First-principles data

AM05 gives magnesium metagermanate ilmenite a volume of 10.1 Å3/atom. In the lab, MgGeO3 (R-3) shows a volume of 9.67 Å³/atom (diffraction).
PET-OMat-S (machine-learned potential) predicts that hexagonal Ca$_{4}$ClIN$_{2}$ (P-6m2, no. 187) (-2% uniaxial strain along [11-20]) has a strain energy E$_{s}$ of 2.934 meV atom⁻¹ and a uniaxial tensile stress (negative in compression) of -2.256 GPa.
DFT-r2SCAN predicts that GaAl4As4Sb (Imm2) (on the lattice of InAl4As4Sb) has a calculated band gap of 1.32 eV.
DFT-r2SCAN gives RbAgC2 (P4/mmm) (on the lattice of KAgC2) a lowest optical phonon frequency at Γ (imaginary shown as negative) of 39.58 1/cm, a mean electronic dielectric constant ε$_{∞}$ of 3.417, a direction-averaged n(0) of 1.849 and a signed birefringence (n$_{ε}$ − n$_{ω}$) of 0.456.
RPA@r²SCAN gives hexagonal AgAsY (P6$_{3}$/mmc, no. 194) a ΔE$_{f}$ of -0.74 eV/atom.
WC gives trigonal Al$_{3}$AsBP$_{3}$ (P3m1, no. 156) an orientationally averaged effective hole mass (harmonic average) of 0.331 m₀.
DFT (LDA) gives orthorhombic Al$_{5}$As$_{2}$P$_{3}$ (Imm2, no. 44) a calculated lowest direct bandgap of 1.404 eV.
HISS gives tetragonal MgNbPt$_{2}$ (P4/mmm, no. 123) a calculated band gap of 0.00 eV.
DFT-r2SCAN gives trigonal B$_{3}$GaN$_{4}$ (P3m1, no. 156) a volume of 7.2 Å3/atom.
PET-MAD-S 1.6 (machine-learned potential) predicts that tetragonal Ag$_{2}$Cu$_{3}$Ta (P4mm, no. 99) (at 8 GPa) has a lowest optical phonon frequency at Γ (imaginary shown as negative) of 84.56 1/cm.
DD-RSH-CAM predicts that rhombohedral CGaOY (R-3m, no. 166) (on the lattice of ScGaCO) has a calculated band gap of 1.50 eV.
PBEsol+DMFT gives tetragonal NiRuSc$_{2}$ (P4/mmm, no. 123) a maximum long-time d-shell magnetic moment in the paramagnetic phase of 0.042 Bohr magnetons, a maximum instantaneous local moment of a d shell of 1.421 Bohr magnetons and a mass enhancement m*/m of 1.087.
DFT-HSE06 predicts that NbZr3N4 (Pmmm) (remark: doubtful: it includes the strain energy of another functional's geometry) has a ΔE$_{f}$ of -1.64 eV/atom.
rMS-RPBEl gives monoclinic AlCaInO$_{4}$ (P2$_{1}$/m, no. 11) an alloy formation enthalpy from the P21/m parent compounds CaAl$_{2}$O$_{4}$ and CaIn$_{2}$O$_{4}$ of 31.1 meV atom⁻¹.
DFT-PBEsol predicts that rhombohedral Br$_{6}$K$_{2}$LaRb (R3, no. 146) (+1% biaxial strain in the (0001) plane) has a volume of 40.8 Å3/atom.
vdW-DF-cx gives tetragonal CuFe$_{2}$V (I-4m2, no. 119) (remark: doubtful: it includes the strain energy of another functional's geometry) a ΔE$_{f}$ of 0.04 eV/atom.
r²SCAN+D3(BJ) predicts that trigonal S$_{3}$TeW$_{2}$ (P3m1, no. 156) (+1% uniaxial strain along [11-20]) has a lattice parameter a of 3.254 Å, a unit-cell parameter c of 12.82 Å, a crystal density of 8.308 g/cm^3, an average distance from each atom to its closest neighbor of 2.461 Å, a minimum distance from S to its nearest neighbors of 2.404 Å and a longest S bond length in the first coordination shell of 2.431 Å.
DFT-PBEsol gives orthorhombic CN$_{2}$V$_{2}$Zr (Imm2, no. 44) a longitudinal wave velocity of the polycrystalline aggregate of 8.515 km/s, an isotropic aggregate V$_{S}$ of 4.707 km/s and an elastic Debye temperature θ$_{D}$ of 728.5 K.
SCAN+rVV10 predicts that cubic CGa$_{2}$Sc$_{6}$ (Fm-3m, no. 225) (on the lattice of Sc6Ga2O) has a calculated band gap of 0.00 eV.
DFT-r2SCAN gives orthorhombic CaIrLaNi (Amm2, no. 38) a volume of 23.0 Å3/atom.
DFT (LDA) gives cubic CuMgPt$_{6}$ (Fm-3m, no. 225) a bulk modulus B$_{0}$ of 252 GPa.
DFT-r2SCAN gives PdTeSe (P3m1) a DOS within ~0.4 eV of E$_{F}$ of 0.415 states/eV per atom.
PET-OMAD-S (machine-learned potential) predicts that tetragonal Ag$_{2}$LaSi$_{2}$ (P4/mmm, no. 123) has a volume of 19.1 Å3/atom. Measurements on Ag2LaSi2 (I4/mmm) find a volume of 19.63 Å³/atom (diffraction).
DFT-PBEsol gives trigonal CGe$_{4}$Sn (P3m1, no. 156) a ΔE$_{f}$ of 0.53 eV/atom.
HISS gives tetragonal MgNb$_{2}$Ni$_{3}$ (P4/mmm, no. 123) (on the lattice of MgNb2Ir3) a DOS within ~0.2 eV of E$_{F}$ of 0.793 states/eV per atom.
LDA (VWN) predicts that tetragonal CuOSeY (P4/nmm, no. 129) has a calculated band gap of 1.28 eV. Experiment gives CuOSeY (P4/nmm) an optical gap of 2.58 eV (polycrystal, bulk sample).
PET-OMAD-S (machine-learned potential) gives rhombohedral Cu$_{5}$Pt$_{3}$ (R-3m, no. 166) a Voigt–Reuss–Hill shear modulus of 70.24 GPa, a Young's modulus (Voigt–Reuss–Hill average) of 187.6 GPa, a C11 of 312.1 GPa, a C12 of 139.4 GPa, a C13 of 125.6 GPa and a C33 of 302.7 GPa.
PET-OMat-S (machine-learned potential) gives rhombohedral Ga$_{3}$O$_{7}$V (R3m, no. 160) a C44 of 53.19 GPa, a Poisson's ratio from the Hill-averaged bulk and shear moduli of 0.328, a longitudinal wave velocity of the polycrystalline aggregate of 6.569 km/s, an isotropic aggregate V$_{S}$ of 3.327 km/s and an elastic Debye temperature θ$_{D}$ of 478.7 K.
DFT-r2SCAN gives In2PbBr2I2 (C2/m) a calculated band gap of 1.85 eV.
r²SCAN+D4 gives CsRbH2I4 (I422) a calculated band gap of 4.20 eV.
DFT-r2SCAN gives CdZn5S4Se2 (P3m1) (+3.38% shear strain between [11-20] and [1-100]) a lowest optical phonon frequency at Γ (imaginary shown as negative) of 28.94 1/cm.
DFT-PBEsol gives rhombohedral NaPoTeY (R-3m, no. 166) an orientationally averaged effective hole mass (harmonic average) of 0.263 m₀.